NdScSi (I4/mmm): calculated and measured properties

Lattice constant a. In the lab it is 4.289 Å (single crystal, single-crystal X-ray diffraction). Calculations give 4.216 Å with PBEsol.